DFT results

[vdW-DF-C09] B11 TiAu, Fe_Ti, 1 out of 16 (remark: doubtful: it includes the strain energy of another functional's geometry): substitution energy = 1.70 eV
[GW (G₀W₀@PBE)] Li2O [Fm-3m], (110) surface, 14.6 Å film (remark: doubtful): calculated band gap = 5.81 eV [lab value: bulk Li2O (Fm-3m): band gap = 8.0 eV (single crystal)]
[r2SCAN+D3(BJ)] TcCl3 [C2/m, #12]: volume = 21.5 Å³ per atom [lab value: volume = 21.35 Å³/atom (100 K, diffraction)]
[r2SCAN] (110) Nb8Ir surface [I4/mmm, #139], 20.5 Å thick film: density of states within about 0.2 eV of the Fermi level = 0.832 states/eV per atom
[vdW-DF2] WMoC [P-3m1, #164], v_W[0], supercell size: 24 atoms: density of states within about 0.4 eV of the Fermi level = 0.566 states/eV per atom
[HSE06] Y2Pt2Pd4B [I4/mmm, #139], H_i[0], supercell size: 36 atoms: density of states within about 0.4 eV of the Fermi level = 0.307 states/eV per atom
[rMS-RPBEl] (10-10) TaIrRh surface [P6_3/mmc, #194], 11.4 Å thick film: work function = 3.78 eV
[r2SCAN+D3(BJ)] Bi4Sb2Se4Te5 [P1], Si substituting for Sb (next to 4 Se and 2 Te), 1 in 4: substitution energy = 0.72 eV
[PET-OMat-S (machine-learned potential)] BaSiP2O8 [C2/m, #12], Sb_P, 1 out of 8 (remark: doubtful: the cell isn't fully relaxed): substitution energy = 5.42 eV
[LDA] Al4InAs2Sb3 [Cm, #8] (remark: doubtful: it includes the strain energy of another functional's geometry): formation energy = -0.23 eV per atom
[PBEsol] Ca2MnBr6, Se substituting for Br (next to 2 Ca and 1 Mn) in a sheet, 1 in 18: net spin moment of the cell = 14 μB, largest spin moment on one atom = 4.479 μB
[PET-OMAD-S (machine-learned potential)] La2Rh3CuGa4 [P-4m2, #115], Sn_Ga (site 2 of 3), 1 out of 16: substitution energy = 0.11 eV
[r2SCAN] (11-20) Ca2MgS3 surface [P-3m1, #164], 9.7 Å thick film: surface energy = 0.98 J/m²
[PBEsol] Hf2ZrIrAu2Al3 [Amm2, #38], Hf_Al[0] (site 2 of 2), 36-atom cell, μ_i = μ_i(pure element): formation energy = 1.17 eV
[PBEsol] BeTl2SiTe4, film with its surfaces parallel to the (100) planes, film thickness ~8 Å, plane indexed on the ordered lattice, S replacing the outermost Te atoms: electron affinity = 5.05 eV
[HSE06] TaW7 [P4/mmm, #123], Nb_Ta, 1 out of 4: substitution energy = 0.12 eV
[r2SCAN] Sn2BiSbSe5 [Cm, #8]: mean distance from Se to its 4 nearest neighbours = 2.923 Å
[PET-OMAD-S (machine-learned potential)] NiAs-type TiS, Li_Ti, 1 out of 18: substitution energy = 0.67 eV
[r2SCAN] Mg4AgCu [I422], (100) surface, 6.5 Å film: mean distance to the nearest neighbour = 2.680 Å, distance between the film's outermost nuclei = 5.020 Å, shortest distance between two atoms = 2.660 Å
[PBEsol] LaAu2Zn2 [I4/mmm]: bulk modulus = 97 GPa
[SCAN+rVV10] Pb8S4Se3Te [P-1], neutral Te-on-S antisite (site 1 of 2), 32-atom cell, from the pure elements (remark: doubtful: it includes the strain energy of another functional's geometry): formation energy = 0.61 eV
[HSE06] Mo3Rh5 [Amm2], neutral Mo vacancy (site 2 of 3), 32-atom cell, Mo-rich (remark: doubtful: it includes the strain energy of another functional's geometry): formation energy = 2.29 eV
[WC] Y2Ni6B [Fm-3m]: calculated band gap = 0.00 eV
[PET-OMat-S (machine-learned potential)] Mg5Cd3S8 [P-4, #81], Mg_i[0], 32-atom cell, μ_i = μ_i(pure element): formation energy = 1.68 eV